Calculated properties

Measurements on unstrained ZrSiO4 (zircon, tetragonal, I41/amd) find a highest zone-centre phonon of 1008 cm⁻¹ (Raman spectroscopy). According to PBEsol, ZrSiO4 [I41/amd] (+1.5% biaxial strain in the (110) plane) (remark: without LO-TO splitting) has a highest Γ-point phonon frequency of 972 cm-1.
According to HSEsol, ZrNbMo₄ [No. 164] has an average volume per atom of 16.3 Å^3/atom.
According to r²SCAN, Cs2NaInI4 [P2/m] has an average of the 6 shortest interatomic distances from the Cs site of 3.836 Å.
According to PBEsol, La8SeO3 [Cm] has a formation energy per atom of -1.55 eV atom⁻¹.
At the GFN1-xTB (tight binding) level, 8H-silicon carbide (+3% axial strain along [0001] at fixed cross-section) shows an energy difference ΔE with respect to the unstrained lattice of 13.53 meV per atom and a σ (uniaxial, tension positive) of 12.50 GPa.
According to r²SCAN, Al₃PAs₂ [No. 186] (-3% [1-100] uniaxial strain) (remark: without LO-TO splitting) has a highest Γ-point phonon frequency of 464 cm-1.
At the PET-OMat-S (machine-learned potential) level, YPt₂NiB [No. 123] shows a formation energy per atom of -0.66 eV atom⁻¹.
According to HSE06, ZrWS₂Te₂ [No. 156] (under 6 GPa pressure) has a calculated bandgap of 0.00 eV.
According to PBEsol+D3(BJ), In₄Al₃P₆Sb [No. 8] has a mh* (harmonic average over directions) of 0.212 m0.
According to SevenNet-0+D3(BJ) (machine-learned potential), chalcopyrite zinc tin antimonide ((110)-plane biaxial strain: +1.5%, cell clamped out of plane) has a frequency of the lowest Γ-point optical mode (negative values denote imaginary frequencies) of 48.65 cm-1.
According to r2SCAN+rVV10, Zr₄N [No. 65] has an average volume per atom of 19.4 Å^3/atom.
At the r²SCAN level, Zr3Ir2NiZnAl2 [Amm2] shows an electron MFP at 300 K of 4.677 nm.
According to HSE06, NiAu₈ [No. 139] has a DOS within ~0.2 eV of EF of 0.274 states/eV per atom.
According to r²SCAN, Sc₂GaAl [No. 51] has a resistivity ρ at 300 K of 22.9 μΩ·cm.
At the SevenNet-l3i5 (machine-learned potential) level, WRu₃Si₄ [No. 146] (remark: without LO-TO splitting) shows a highest Γ-point phonon frequency of 414 cm-1.
According to r²SCAN, Cu₂B₂STe₂Se [No. 5] has a formation energy per atom of -0.06 eV atom⁻¹.
When unstrained Fe3Ge (P63/mmc) is measured, the volume is 12.21 Å³/atom (diffraction). According to SevenNet-0 (machine-learned potential), Fe3Ge [Pm-3m] (-2% uniaxial strain along [111]) has an average volume per atom of 12.1 Å^3/atom.
According to HSE06, GaAl₆Sb₇ [No. 160] has a calculated bandgap of 1.38 eV.
According to AM05, ZrTaFeAl₃ [No. 160] has an average volume per atom of 15.4 Å^3/atom.
According to optB88-vdW, Ge₂Te₂SSe [No. 8] (remark: doubtful: it includes the strain energy of another functional's geometry) has a formation energy per atom of -0.10 eV atom⁻¹.
At the evGW0@r2SCAN level, KMg₄Sb₃ [No. 166] (+3% equibiaxial strain in (0001)) shows a calculated Eg (direct) of 1.476 eV.
According to LDA, Ta₃Nb₃Pt₂ [No. 25] has an average volume per atom of 16.7 Å^3/atom.
At the PBEsol level, PbTi₂SnO₆ [No. 38] (+3.6% equibiaxial strain in (001)) (remark: without LO-TO splitting) shows a highest Γ-point phonon frequency of 812 cm-1.
At the PET-OMAD-S (machine-learned potential) level, Al₃NPAs [No. 44] shows a polycrystalline shear modulus in the Voigt-Reuss-Hill approximation of 46.86 GPa, an aggregate Young's modulus Y (VRH) of 121.6 GPa, a Poisson's ratio (Voigt–Reuss–Hill average) of 0.297, a calculated Vickers hardness (empirical relation) of 7.076 GPa, a longitudinal wave speed cL in a polycrystal of 7.066 km s⁻¹ and an aggregate shear-wave velocity VS of 3.796 km s⁻¹.